First-principles data

[r²SCAN+rVV10] Be2 S3 Zn1 [#5]: atomic volume = 15.9 A^3/atom
[r²SCAN+rVV10] Mg2MoSe3 [P4/nmm]: atomic volume = 21.0 A^3/atom
[r2SCAN] Ba1 Nb2 Ni1 [#129]: atomic volume = 22.2 A^3/atom
[r2SCAN] Sb2 Sn1 Sr1 [#12], spin-paired calculation: atomic volume = 34.0 A^3/atom
[r2SCAN] Co1 Fe1 Mn2 [#12]: atomic volume = 12.4 A^3/atom
[r2SCAN] Sr4Ni2O7 [C2/m]: atomic volume = 13.7 A^3/atom
[r2SCAN] Au1 C4 Rh5 [#147]: atomic volume = 12.8 A^3/atom
[r2SCAN] Al1 In1 O4 Sr1 [#148]: atomic volume = 15.4 A^3/atom
[r2SCAN] NbWMn6 [Cm]: atomic volume = 13.5 A^3/atom
[r2SCAN] Nb1 O4 Rh1 [#4]: atomic volume = 11.2 A^3/atom
[r2SCAN] Mn5As4 [Cmc21]: atomic volume = 17.3 A^3/atom
[r²SCAN+rVV10] SiSb4 [I41/a]: atomic volume = 29.9 A^3/atom
[r2SCAN] In2 Pt1 Zr2 [#141]: atomic volume = 22.2 A^3/atom
[r2SCAN] YMo [R-3m]: atomic volume = 25.2 A^3/atom
[HSE06+D3] Mn1 Te3 Y1 [#63]: atomic volume = 26.1 A^3/atom
[r2SCAN] Cu1 Mo1 Ni2 [#59]: atomic volume = 11.9 A^3/atom
[r2SCAN] Cu13CrGe3S16 [P-43n]: atomic volume = 17.6 A^3/atom; vs observed: volume = 17.80 Å³/atom (293 K, diffraction)
[r2SCAN] LaYFe2Si2 [P4/nmm]: atomic volume = 19.4 A^3/atom
[r2SCAN] B1 C1 Cr3 [#62]: atomic volume = 9.4 A^3/atom
[r2SCAN] Bi1 O6 Ru1 Tc1 [#146]: atomic volume = 12.6 A^3/atom
[r2SCAN] ordered TiGe0.5Si0.5 [#38]: atomic volume = 15.3 A^3/atom
[r²SCAN+rVV10] IrTeF7 [Cmmm]: atomic volume = 15.1 A^3/atom
[r2SCAN] CsRuO4(O2)Cl [P-1]: atomic volume = 23.2 A^3/atom
[r²SCAN+rVV10] Ag2 Nb1 S4 Ti1 [#59]: atomic volume = 18.9 A^3/atom